Simulation summary

Cs2Cd3Te4 in Ibam, on the r2SCAN+rVV10 structure | G₀W₀@r2SCAN | computed band gap 2.98 eV; vs lab value: band gap = 2.45 eV (single crystal, direct, undoped)
manganese vanadium oxide MnV2O4 in Fd-3m | SCAN | spin moment of Mn 3.88 μB | spin moment of V 1.53 μB; vs lab value: ordered moment = 4.2 μB (for Mn, roughly, at 5 K, by neutron diffraction, on a powder), ordered moment = 1.3 μB (for V, roughly, at 5 K, by neutron diffraction, on a powder)
LiEuPSe4 in Ama2, cell and ions relaxed in r2SCAN+rVV10 | CAM-B3LYP | computed least direct gap 4.38 eV; vs lab value: band gap = 2.0 eV
KSi2P3 in C2/c | RPBE | energy of formation -0.36 eV/atom
c-indium(III) oxide | PBEsol, Reuss's bound at 300 K, on the crystal relaxed again in that | bulk modulus 153 GPa; vs lab value: bulk modulus = 184 GPa (powder, synchrotron XRD in diamond anvil cell at room temperature)
L10 PtHg | r2SCAN, corrected for spin-orbit coupling | energy of formation -0.01 eV/atom
dinickel boride in I4/mcm | B3LYP | lattice constant a 4.946 Å | lattice constant c 4.338 Å; vs lab value: a = 4.991, c = 4.247 Å (C16)
Tl2SeO4 in Pnma | GGA-PBEsol (remark: it relaxed far from the starting structure) | volume 18.5 Å³/atom; vs lab value: volume = 18.84 Å³/atom (291 K, diffraction)
cesium thiocyanate in Pnma | HSEsol | Debye temperature 131 K; vs lab value: Debye temperature = 132 K (from elastic constants, from room-temperature ultrasonic elastic constants)
orthorhombic lanthanum gallate | BLYP | volume 12.7 Å³/atom; vs lab value: volume = 11.74 Å³/atom (diffraction)
1T-nickel ditelluride | r2SCAN0 | spin moment of Ni 1.00 μB
Pb5(PO4)3Cl in P63/m | GGA-PBEsol | energy of formation -1.91 eV/atom
almandine (Fe3Al2Si3O12) | BLYP | computed band gap 0.11 eV
hercynite (iron(II) aluminate) | GGA-PBEsol | energy of formation -2.43 eV/atom; vs lab value: formation enthalpy = -470 kcal/mol (298 K)
Mn3Sn in P63/mmc | vdW-DF-cx | spin moment of Mn 2.38 μB; vs lab value: ordered moment = 3 μB (for Mn, by neutron diffraction)
Ca3ZrSi2O9 in P21/c | B3LYP | energy of formation -3.42 eV/atom